Computed values

When Ge3Si5 (Cmm2) is calculated with DFT-PBE, the lowest optical phonon at the zone centre (negative if imaginary) is 90.32 cm⁻¹. We ran revTPSS on BC8 Sn (remark: doubtful: it includes the strain energy of another functional's geometry) and found that its energy relative to the P63/mmc structure is 27.18 meV/atom. We ran DFT (LDA) on SbVSe$_{4}$ (P-6m2) (FM ordering) and found that its energy of formation is -0.26 eV/atom. When WHfSe$_{5}$ (I4mm) (P = 3 GPa) is calculated with DFT-PBE, the calculated band gap is 0.00 eV. When TiSiC$_{2}$ (P6$_{3}$mc) (lattice fixed to that of ZrSiC$_{2}$) is calculated with DFT-PBEsol, the calculated smallest direct gap is 1.036 eV. We ran DFT-PBE on Ruddlesden–Popper Ti$_{2}$Sr$_{3}$O$_{7}$ (I4/mmm) (-2% equibiaxial strain in (001)) and found that its strain normal to the (001) plane is 1.453 %. When CdLaLiSb$_{2}$ (Pmmm) is calculated with DFT-r2SCAN, the volume is 26.3 Å³/atom. In experiments on Al2Pt (Fm-3m), the formation enthalpy is -252 kJ/mol (quoted from the de Boer and Pretorius compilations). When fluorite-type Al$_{2}$Pt is calculated with PET-OMat-S (machine-learned potential), the energy of formation is -0.90 eV/atom.